Calculated properties

PBEsol run on PbIn9 (C2) finished: formation energy = 0.00 eV per atom
optB88-vdW run on W3ZrSi2Ge2 (Pmm2, no. 25) (remark: doubtful: it includes the strain energy of another functional's geometry) finished: formation energy = 0.09 eV per atom
r²SCAN run on Nb4CAs3 (P3m1, no. 156) finished: formation energy = -0.51 eV per atom
LDA run on MgSn5Se6 (P4mm, no. 99) finished: formation energy = -0.31 eV per atom
PBE run on Ga3ScAl2N6 (P31m) (remark: doubtful: it includes the strain energy of another functional's geometry) finished: formation energy = -0.95 eV per atom
r²SCAN run on ilmenite-type lithium metatantalate (remark: doubtful: it includes the strain energy of another functional's geometry) finished: formation energy = -2.91 eV per atom [measured: LiTaO3 (rhombohedral, R3c): formation enthalpy = -1416 kJ/mol (powder, 298 K, oxide melt solution calorimetry with thermochemical cycle)]
PBE run on SiSnO4 (Pmn21) finished: formation energy = -1.99 eV per atom
SevenNet-0 (machine-learned potential) run on Al4CuMgO8 (F-43m, no. 216) finished: formation energy = -2.67 eV per atom
r²SCAN run on ordered Ta0.5Nb0.5N (P3m1, no. 156) (remark: doubtful: it includes the strain energy of another functional's geometry) finished: formation energy = -0.94 eV per atom
SevenNet-l3i5 (machine-learned potential) run on ordered Ga0.5Al0.5N (P3m1, no. 156) finished: formation energy = -0.98 eV per atom
PBE run on V17Y2B3 (R-3m, no. 166) finished: formation energy = 0.03 eV per atom
PBEsol run on Nb2ZrHfO8 (C222, no. 21) (remark: doubtful: it includes the strain energy of another functional's geometry) finished: formation energy = -2.98 eV per atom
AM05 run on ordered Hf0.5Ti0.5N (P-3m1, no. 164) (remark: doubtful: it includes the strain energy of another functional's geometry) finished: formation energy = -1.50 eV per atom
PBE run on SnTiPb2O6 (Pmm2, no. 25) finished: formation energy = -1.84 eV per atom
PET-MAD-S 1.6+D3(BJ) (machine-learned potential) run on ZrSiC2 (P63mc, no. 186) finished: formation energy = -0.11 eV per atom
MACE-MPA-0+D3(BJ) (machine-learned potential) run on Sb2O3 (Fd-3m) finished: formation energy = -1.52 eV per atom [measured: formation enthalpy = -1423.2 kJ/mol for Sb4O6 (cubic, 298 K)]